First-principles data

Crystal	Space group	Case	Theory	Remark	Result	experiment
Al5 Ga2 In1 N8	P3m1	neutral gallium on the indium site, 64 atoms per supercell	HSE06	-	computed largest energy gap near the Fermi level 3.089 eV; computed occupied-unoccupied gap 3.089 eV	-
In1 O6 Sb1 Sr2	C2/m	fluorine substitutional on oxygen (3-fold site), site fraction 1/18	r2SCAN	-	computed largest energy gap near the Fermi level 2.067 eV; computed occupied-unoccupied gap 0.000 eV	In1 O6 Sb1 Sr2 (P21/c): optical gap = 4.0 eV (roughly, leaving aside a weak absorption at lower energies, at room temperature, by diffuse reflectance, on a powder)
In2PAs	Pmn21	-	HSE06	-	computed largest energy gap near the Fermi level 0.729 eV; computed occupied-unoccupied gap 0.729 eV	-
HfZrO₄ (HZO)	I4₁md	-	EV93	-	computed largest energy gap near the Fermi level 4.484 eV; computed occupied-unoccupied gap 4.484 eV	-
CdP₂ (cadmium diphosphide)	Pna2₁	nickel substitutional on phosphorus (site 2 of 2), site fraction 1/16	HSE06	doubtful: the run may have ended in a false, metastable or unconverged electronic or spin state	computed largest energy gap near the Fermi level 0.619 eV; computed occupied-unoccupied gap 0.000 eV; net spin magnetisation per cell 0.000 μB; highest spin magnetic moment among all atomic sites 0.000 μB	undoped CdP2 (phase not stated): band gap = 2.02 eV
orthorhombic calcium fluoride	-	erbium substitutional on calcium, site fraction 1/8	HSE06	doubtful	computed largest energy gap near the Fermi level 1.796 eV	undoped CaF2 (Fm-3m): band gap = 12.0 eV
Cu1 Fe1 I4	C2	neutral copper vacancy defect, 36 atoms per supercell	HSE06	-	computed largest energy gap near the Fermi level 1.568 eV; net spin magnetisation per cell 1 μB; highest spin magnetic moment among all atomic sites 3.771 μB	-
Al5 P1 Sb4	R3m	zinc substitutional on aluminum (site 1 of 5), site fraction 1/20	PBEsol	-	computed largest energy gap near the Fermi level 0.576 eV; computed occupied-unoccupied gap 0.000 eV	-